Computed values

## Ga3NAs2 (Pmm2, #25)
HSE06 hybrid DFT results
calculated band gap: 0.0 eV

## Co4CuAgAl2 (Cmmm, #65), +1.5% equibiaxial strain in (001)
DFT (PBEsol) results
calculated band gap: 0.0 eV

## Sr2GaTaO6 (C2/m, #12)
DFT (PBEsol) results
calculated band gap: 4.1 eV

## ordered Hf0.5Zr2.5Rh2Cu (I4mm, #107), +4.5% biaxial strain in (110), no Poisson relaxation
r2SCAN meta-GGA results
calculated band gap: 0.0 eV

## Ca3SnSe4 (P4/mmm, #123), -2.4% equibiaxial strain in (001)
DFT (PBEsol) results
remark: doubtful: the gap is so narrow that the bands may be crossed or inverted
calculated band gap: 0.1 eV

## Y4Ti4Pb3Ge (I4mm, #107)
HSE03 results
calculated band gap: 0.0 eV

## orthorhombic PtGe, +1.5% equibiaxial strain in (001)
HSE12s results
calculated band gap: 0.0 eV
experimental value: unstrained PtGe (Pnma): band gap = 0 eV (a metal, no gap)

## Bi3InS6 (R3m, #160), +4.5% biaxial strain in (0001), no Poisson relaxation
DD-RSH-CAM+SOC results
calculated band gap: 0.8 eV

## PdAu4Sn (C2/m, #12), +2.25% biaxial strain in (010), no Poisson relaxation
HSE06 hybrid DFT results
calculated band gap: 0.0 eV

## ordered Zr0.5Ti0.5GeO4 (Immm, #71)
HSE06 hybrid DFT results
calculated band gap: 3.1 eV

## Sn3S2Se4 (P-3m1, #164), +4.5% equibiaxial strain in (0001)
rVV10 results
remark: doubtful: it relaxed to a cell whose proportions differ from the given one's by over 8%
calculated band gap: 0.0 eV

## Sn4Ge2SeTe5 (P3m1, #156)
HSE06 hybrid DFT results
calculated band gap: 0.3 eV